| formula | symmetry | system | expt. | functional | volume [Å3/atom] |
|---|---|---|---|---|---|
| monoclinic HfZr$_5$BN$_5$ | No. 12 | no spin | - | r2SCAN | 12.4 |
| monoclinic PtCr$_2$O$_8$ | No. 12 | - | - | r2SCAN+rVV10 | 12.5 |
| Hf3Re2Ag | P4/mmm | - | - | r2SCAN | 18.3 |
| Pd(NO3)2 | P21/c | - | - | r2SCAN+rVV10 | 11.7 |
| Gd | R-3m | - | Gd (P63/mmc): volume 33.05 Å³/atom (106 K, diffraction) | r2SCAN | 34.3 |
| tetragonal CrAu$_4$ | No. 87 | - | - | r2SCAN | 17.1 |
| orthorhombic Ag(C$_5$H$_5$N)(SCN) | No. 19 | - | - | r2SCAN+D4 | 12.4 |
| LiAlS2 | Pna21 | - | - | HSE06 | 19.9 |
| hexagonal Nb$_2$Mn$_3$Ir | No. 194 | - | - | r2SCAN | 14.9 |
| cubic Cr$_2$Ru | No. 227 | - | - | r2SCAN | 12.1 |
| orthorhombic CsDySiS$_4$ | No. 19 | - | volume 26.71 Å³/atom (diffraction) | r2SCAN | 27.1 |